Computed values

rhombohedral barium bismuth oxide, +0.8% uniaxial strain along [0001] | rMS-RPBEl | atomic volume: 17.2 Å^3/atom [expt.: unstrained BaBiO3 (R-3): volume 16.52 Å³/atom (diffraction)]
NaRhSSe (space group R3m) | DFT-LDA | atomic volume: 18.5 Å^3/atom
CsCl-type ScIr | DFT-LDA | atomic volume: 15.8 Å^3/atom [expt.: volume 16.48 Å³/atom (diffraction)]
CaZr2TeO8 (space group Cmmm), +1.5% biaxial strain in the (001) plane | SevenNet-l3i5+D3(BJ) (machine-learned potential) | atomic volume: 13.3 Å^3/atom
Ga7Sb5As2 (space group R3m), at 4 GPa | HSE06 hybrid DFT | atomic volume: 25.6 Å^3/atom
Mg2HfTiAg8 (space group Immm) | PET-OMAD-S (machine-learned potential) | atomic volume: 17.2 Å^3/atom
Cd3Zn2Se3Te2 (space group Cm) | Stillinger-Weber (force field) | atomic volume: 27.9 Å^3/atom
In4NAs2Sb (space group I-4) | DFT-LDA | atomic volume: 25.2 Å^3/atom
Li2TiO3 (space group Cmmm) | SevenNet-0 (machine-learned potential) | atomic volume: 9.5 Å^3/atom [expt.: Li2TiO3 (C2/c): volume 8.86 Å³/atom (diffraction)]
Cs2MoO2S2 (space group C2/c), -3.6% biaxial strain in the (001) plane | GGA-PBEsol | atomic volume: 27.0 Å^3/atom
VRuIrPt intermetallic (space group Pmmm) | r2SCAN-L | atomic volume: 14.1 Å^3/atom
TiCuZn intermetallic (space group P6_3/mmc) | r2SCAN meta-GGA | atomic volume: 13.9 Å^3/atom
titanium tantalum niobium carbide TiTaNbC3 (space group Imm2) | GGA-PBEsol (remark: doubtful: it relaxed to a cell whose proportions differ from the given one's by over 8%) | atomic volume: 10.6 Å^3/atom
Zr5Ni3 intermetallic (space group P4/mmm) | EAM (force field) | atomic volume: 17.5 Å^3/atom
wurtzite aluminium arsenide (space group P6_3mc) | DFT-LDA | atomic volume: 22.4 Å^3/atom [expt.: AlAs (F-43m): volume 22.67 Å³/atom (diffraction)]
zinc mercury telluride ZnHg3Te4 (space group P-43m) | SG4 | atomic volume: 32.8 Å^3/atom
stannic selenide (SnSe2) (space group I-42d), -1.5% uniaxial strain along [110] | r2SCAN meta-GGA | atomic volume: 32.2 Å^3/atom [expt.: unstrained SnSe2 (P-3m1): volume 25.73 Å³/atom (diffraction)]
Y3PtAl3Sn2 intermetallic (space group P-62m) | HSE06 hybrid DFT | atomic volume: 21.8 Å^3/atom
Zn6S2SeTe3 (space group P3m1) | Stillinger-Weber (force field) | atomic volume: 24.7 Å^3/atom
Sn2Cd2Se3Te (space group Pm) | HSE06 hybrid DFT | atomic volume: 32.5 Å^3/atom
TiPt2Ag (space group I4/mmm) | HSE06 hybrid DFT | atomic volume: 15.4 Å^3/atom
Y4Se3O4 (space group Amm2) | HSE06 hybrid DFT | atomic volume: 17.9 Å^3/atom
wurtzite cadmium monoxide, +4.5% biaxial strain in the (10-10) plane | vdW-DF3-opt2 | atomic volume: 16.9 Å^3/atom [expt.: unstrained CdO (Fm-3m): volume 12.94 Å³/atom (diffraction)]
LaGaSi (space group P-6m2) | r2SCAN-L | atomic volume: 22.3 Å^3/atom